DFT results

formula & symmetry & system & method & remark & result & experiment \\
\hline
AgBa$_8$N$_8$O$_{16}$Ta$_7$ & No. 99 & (100) surface & r2SCAN & - & work function 5.5 eV & - \\
N$_2$OTi$_6$ & No. 136 & - & r2SCAN & - & density 4.99 g/cm³; energy above competing phases 11 meV/atom; cohesive energy 6.13 eV/atom; states at Fermi level 0.41 per eV per atom & - \\
Y3AlS6 & Cmc21 & - & r2SCAN+rVV10 & - & magnetic moment 0.0 μB/atom & - \\
SrGd2O4 & Pnma & interstitial Br & r2SCAN & - & change of the cell's net moment with one Br atom added 1 μB & - \\
CdO$_4$Sc$_2$ & No. 62 & - & HSE06 & - & theoretical band gap 4.3 eV & - \\
LuSc(BO3)2 & R-3 & - & HSE06 & - & theoretical least direct gap 6.59 eV & - \\
Al$_{12}$O$_{24}$SeSr$_8$Te & No. 215 & start: r²SCAN & GW (G0W0 from r2SCAN) & - & theoretical band gap 5.2 eV & - \\
tetradymite-type Sb$_2$SeTe$_2$ & - & - & HSE06 & - & theoretical least direct gap 0.21 eV & band gap 0.34 eV (296 K, optical transmission) \\
CuS$_4$Zr$_2$ & No. 227 & - & r2SCAN & - & formation energy -1.5 eV/atom & - \\
AlGaN$_2$ & No. 156 & - & HSE06+D3 & - & theoretical least direct gap 4.43 eV; theoretical band gap with spin-orbit coupling 4.42 eV; density 4.87 g/cm³; energy above competing phases 9 meV/atom & - \\
V3O5 & P2/c & (001) surface & r2SCAN+U+rVV10 & - & ionization potential 5.2 eV & - \\
BaN$_8$Nb$_4$Sr & No. 162 & ion: Cu, by: interstitial, directions: 1 & a search for hops corrected in HSE06 (with a learned potential, which alone relaxed some or all structures) & - & migration barrier for interstitial Cu along the easiest path, by HSE06 0.754 eV & - \\
Bi$_5$MnNd$_3$ & No. 193 & - & r2SCAN+rVV10 & 4f moments left out & largest atomic moment 4.16 μB; magnetisation 0.17 T; size of the spin polarisation at Fermi level 30 %; lead of parallel spins over the best other order 40 meV per magnetic atom & - \\
SSiTe & No. 12 & (20$\bar{1}$) surface & r2SCAN & perhaps lowered by a distortion & surface energy 0.0 J/m2 & - \\
Cu4Hg8Ga3IrS16 & I-4 & - & HSE06 & - & theoretical band gap 0.3 eV & - \\
As$_4$Mo$_5$ & No. 87 & - & r2SCAN & - & shear modulus 91 GPa; Young's modulus 230 GPa & - \\
NaZr$_{63}$ & No. 229 & - & MS2 & - & density 6.59 g/cm³; states at Fermi level 1.58 per eV per atom & - \\
B$_2$Ru$_5$SiZr$_2$ & No. 127 & (210) surface & r2SCAN & - & surface energy 2.9 J/m2 & - \\
2H-WSe2 & P63/mmc & Sb on Se's site & the study of a defect (r2SCAN+rVV10, against HSE06's band edges) & - & defect's formation energy in mid-gap, under the growth that favours it 0.92 eV & - \\
SnSr$_2$ & No. 62 & (100) surface, slab: large & the study of adsorption in HSE06 (starting from r2SCAN's structures) & - & adsorption energy of CO by HSE06 -0.42 eV & - \\
HoCrO3 & Pnma & (121) surface & r2SCAN & - & surface energy 1.8 J/m2 & - \\
AlMnNi$_{14}$ & No. 123 & - & r2SCAN & - & magnetic moment 0.8 μB/atom & - \\
Au$_4$Cd$_2$Na & No. 139 & - & r2SCAN & - & bulk modulus 87 GPa & - \\
C40 TiSi2 & P6222 & (10-11) surface & r2SCAN & - & surface energy 1.6 J/m2 & - \\
olivine-type CaGeMgO$_4$ & - & - & an estimate of Ce³⁺'s light (r2SCAN+U ΔSCF and a learned potential's force constants, scaled to measurement) & - & estimated energy of Ce³⁺'s 5d-4f emission 2.86 eV & - \\
ZnCN2 & I-42d & interstitial S & r2SCAN, against HSE06's band edges & - & defect's donor level, below the conduction-band bottom 3.99 eV; defect's acceptor level, above the valence-band top 2.90 eV; defect's deepest level, from the nearer band edge 2.00 eV & - \\
BiO$_2$Rb & No. 15 & - & r2SCAN & - & density 6.33 g/cm³; energy above competing phases -27 meV/atom; cohesive energy 3.62 eV/atom & - \\
CaSi2B2O8 & P-1 & (1-10) surface & r2SCAN+rVV10 & - & ionization potential 6.2 eV & - \\
barium pyrovanadate & No. 2 & antimony dopant on an oxygen site (Sb$_\text{O}$) & the study of a defect (r2SCAN, along one configuration coordinate) & - & width of the defect's emission band at half its height, at 300 K 0.54 eV; defect's Huang-Rhys factor 13.7 & - \\
HfPt$_6$Sn & No. 123 & - & r2SCAN & - & formation energy -0.8 eV/atom & - \\
yttrium pyrogermanate & No. 92 & - & r2SCAN & - & volume 13 Å³/atom & volume 13.02 Å³/atom (diffraction) \\
BiMoO$_4$ & No. 2 & - & HSE06 & - & theoretical band gap 2.3 eV & - \\